DFT results

crystal; symmetry; case; functional; remark; electron work function [eV]; measured
GaZnNi₂; -; (110) slab, about 8 Å thick, with Si for the outermost Ga; DFT (PBEsol); -; 4.87; -
tetragonal rutile VO₂(100); -; 6.9 Å film; DFT (PBE); -; 5.74; VO2 (P21/c): work function = 4.81 eV
ordered NiGe₀.₅Si₀.₅(110); Pmm2, no. 25; 4.5 Å film; DFT-LDA; -; 4.86; -
orthorhombic IrSi(001); -; 12.6 Å film; revPBE; -; 4.67; IrSi (Pnma): work function = 5.08 eV (photoemission in UHV)
PtCu6; C2/m; (100) surface, 12.9 Å film; r2SCAN meta-GGA; -; 4.61; -
Mo₃WSe₂Te₆; -; neutral W antisite on the Te site (WTe) (site 3 of 6) in a sheet, 24-atom cell; vdW-DF-C09; doubtful; 4.77; -
ZrSiS; P4/nmm; (100) surface, 10.5 Å film; DFT (PBEsol); -; 4.47; -
Al₃In₂ScS₃Te₆; -; free-standing 2D crystal; rSCAN; doubtful; 5.56; -
GaSbTe₃; R3m, no. 160; free-standing 2D crystal, 3 layers; DFT-LDA; doubtful; 4.84; -
Sn(0001); P6₃/mmc, no. 194; 23.0 Å film, hydrogen-capped; DFT (PBE); -; 4.56; -
NiFeB(010); Ima2, no. 46; 5.0 Å film; DFT-LDA; -; 3.90; -
CuBe₃(001); C2/m, no. 12; 12.8 Å film; DFT-LDA; -; 4.71; -
Ti; -; (101̄0) slab, about 10 Å thick, with Ta for the outermost Ti; DFT (PBE); -; 4.76; -
MnNb(101̄0); R3̄m, no. 166; 6.0 Å film; revPBE; doubtful; 3.87; -
PbGe(110); F4̄3m, no. 216; 6.8 Å film; DFT (PBE); -; 4.52; -
AlRe₂B₂(110); Cmmm, no. 65; 5.9 Å film; DFT (PBEsol); -; 4.94; -